DFT results

## Heusler ScNi2Ga
r2SCAN meta-GGA results
average DOS within approximately ±0.2 eV of the Fermi level: 0.585 states/eV per atom
average Fermi velocity: 4.847 10⁵ m/s

## Ag2HgGeTe2S2 (C2)
rSCAN results
remark: doubtful: it includes the strain energy of another functional's geometry
E_mix (ref. Ag2HgGeTe4 and Ag2HgGeS4, both I-4): 27.50 meV per atom

## Cu2GeS3 (Fdd2), (010) facet, 16.7 Å film
HSE12s results
calculated direct band gap: 1.589 eV
observed: bulk Cu2GeS3 (Cc): band gap = 1.59 eV (exciton photoluminescence)

## La5Co2Sn (Fmmm), Ru substituting for Co, 1 in 8
SG4 results
average DOS within approximately ±0.4 eV of the Fermi level: 0.999 states/eV per atom

## LaNiO6At (P312)
DFT (PBEsol) results
calculated maximum gap around the Fermi energy: 0.411 eV
calculated gap between the highest occupied and lowest unoccupied levels: 0.116 eV

## PdTe (R3m), (11-20) facet, 16.6 Å film
r2SCAN meta-GGA results
E_surf: 0.4 J/m^2

## LiBiF4 (I41/a), (101) surface, 14.3 Å film
PBEsol+D3(BJ) results
remark: doubtful: it includes the strain energy of another functional's geometry
E_surf: 0.7 J/m^2

## Nb2WMo8 (C2/m), (001) facet, 6.8 Å film
PET-MAD-S 1.6 (machine-learned potential) results
E_surf: 3.1 J/m^2

## Cs2BaThS4 (P2/m), neutral S-on-Th antisite, 32-atom cell
DSH results
calculated maximum gap around the Fermi energy: 2.556 eV
calculated gap between the highest occupied and lowest unoccupied levels: 2.556 eV

## Ta2BSe2, P-on-Se substitution in a sheet, 1 in 14
r2SCAN meta-GGA results
remark: doubtful
E_vac − EF: 5.2 eV

## Pd5Al3 (Pbam), Sn-on-Al substitution (8-fold site), 1 in 12
DFT-LDA results
remark: doubtful: it includes the strain energy of another functional's geometry
energy of substitution: 1.6 eV

## SrSO3 (P2_1/m), (010) facet, 5.3 Å film
DFT-LDA results
remark: doubtful: it includes the strain energy of another functional's geometry
E_surf: 0.8 J/m^2